Simulation summary

crystal & space group & system & functional & remark & cell volume per atom [Å^3/atom] & experiment \\
\hline
LiHg2AlSe4 & I-4 & - & GGA-PBEsol & - & 25.7 & - \\
triclinic C$_6$H$_{14}$Fe$_2$N$_4$O$_4$Te$_2$ & P$\bar{1}$, no. 2 & - & r2SCAN+D3(BJ) & - & 11.7 & - \\
tetragonal CoVAl & I4mm, no. 107 & - & GGA-PBEsol & - & 12.2 & - \\
tetragonal PbCd$_4$S$_5$ & I4/mmm, no. 139 & - & GGA-PBEsol & - & 21.0 & - \\
monoclinic Pb$_3$CdSeTe$_3$ & Cm, no. 8 & - & GFN1-xTB (tight binding) & - & 28.7 & - \\
monoclinic IrPt$_5$ & C2/m, no. 12 & external pressure of 8 GPa & HSE12 & - & 14.5 & - \\
ZrS3 & Cmcm & at 3 GPa & GFN1-xTB (tight binding) & doubtful: it relaxed to a cell whose proportions differ from the given one's by over 8% & 18.2 & - \\
hexagonal Hf$_4$AlC$_3$ & P6$_3$/mmc, no. 194 & -0.5% equibiaxial strain in (11$\bar{2}$0) & r²SCAN & - & 14.4 & - \\
stannite Cu$_2$HgSnSe$_4$ & I$\bar{4}$2m, no. 121 & +2.4% equibiaxial strain in (001) & r²SCAN & - & 25.1 & unstrained Cu2HgSnSe4 (I-42m): volume = 24.25 Å³/atom (diffraction) \\
LuAgS2 & I41md & - & PET-OMAD-S (machine-learned potential) & - & 20.1 & - \\
Al$_2$Cu$_2$PtRu & Fmm2, #42 & - & PET-OMat-S (machine-learned potential) & - & 14.4 & - \\
SO2 & P42/mnm & - & r2SCAN+D3(BJ) & - & 10.2 & SO2 (Aea2): volume = 18.45 Å³/atom (143 K, diffraction) \\
orthorhombic HfS$_2$ & Pnma, no. 62 & - & HSE & - & 17.5 & - \\
orthorhombic InGaPAs & Pmm2, no. 25 & +1.6% equibiaxial strain in (001) & GGA-PBEsol & - & 24.3 & - \\
tetragonal TaNbCo$_2$Al$_4$ & P$\bar{4}$m2, no. 115 & - & r²SCAN & - & 14.5 & - \\
CaMg6Pr & P-6m2 & - & BEEF-vdW & - & 27.3 & - \\